{"compound": "Ti₃Ir₂Pt", "space_group": "P4/mmm", "method": "PET-OMAD-S (machine-learned potential)", "elastic constant C44 [GPa]": 80.04, "Poisson's ratio (Hill average)": 0.341, "longitudinal speed of sound in a polycrystal [km/s]": 4.840, "transverse speed of sound in a polycrystal [km/s]": 2.380, "elastic Debye temperature [K]": 324.3}
{"compound": "Mg₂NiAl₃", "space_group": "P6₃/mmc", "method": "PET-OMat-S (machine-learned potential)", "elastic constant C44 [GPa]": 44.96, "Poisson's ratio (Hill average)": 0.280, "longitudinal speed of sound in a polycrystal [km/s]": 6.492, "transverse speed of sound in a polycrystal [km/s]": 3.591, "elastic Debye temperature [K]": 468.6}
{"compound": "Ga4Se3S", "space_group": "Cm", "method": "rVV10", "formation energy [eV per atom]": -0.60}
{"compound": "BaTiP₂S₈", "space_group": "P3̄", "method": "HSE", "volume [Å³ per atom]": 22.3}
{"compound": "KLaSn₂O₆", "space_group": "C2/m", "system": "lattice parameters set to KLaTi₂O₆ values", "method": "r²SCAN", "mean distance to the nearest neighbour [Å]": 2.029, "mean distance from the Sn site to its 5 nearest neighbours [Å]": 1.994}
{"compound": "As₄Se₄I₃Br", "space_group": "Cm", "method": "DFT-LDA", "remark": "doubtful: it includes the strain energy of another functional's geometry", "formation energy [eV per atom]": -0.37}
{"compound": "Sr₄Ir₂Pt₂C₃N", "space_group": "Fmmm", "method": "GGA-PBEsol", "volume [Å³ per atom]": 19.0}
{"compound": "B19 VPt", "method": "r²SCAN", "lattice constant a [Å]": 4.383, "lattice constant b [Å]": 2.683, "lattice constant c [Å]": 4.779, "density [g/cm³]": 14.54, "mean distance to the nearest neighbour [Å]": 2.667, "experiment": "a = 4.413, b = 2.693, c = 4.767 Å (X-ray powder diffraction, on the paper's own axes)"}
{"compound": "Sr₂RuH₆", "space_group": "Fm3̄m", "method": "r2SCAN+D3(BJ)-ATM", "remark": "without LO-TO splitting", "highest zone-center phonon frequency [cm⁻¹]": 1795}
{"compound": "VPtGa2", "space_group": "P4/mmm", "method": "GGA-PBEsol", "volume [Å³ per atom]": 14.1}
{"compound": "zinc-blende GaSb", "space_group": "F-43m", "method": "r²SCAN", "lattice constant a [Å]": 6.131, "density [g/cm³]": 5.518, "mean distance to the nearest neighbour [Å]": 2.655, "mean distance from Ga to its 4 nearest neighbours [Å]": 2.655, "experiment": "a = 6.1 Å (cubic), density 5.61 g/cm³ (cubic)"}
{"compound": "FeSi₂ (iron disilicide)", "space_group": "Fm3̄m", "system": "ε_biax = +1% in the (111) plane, all other strains zero", "method": "DFT-LDA", "lowest optical phonon at the zone centre (negative if imaginary) [cm⁻¹]": 299.1}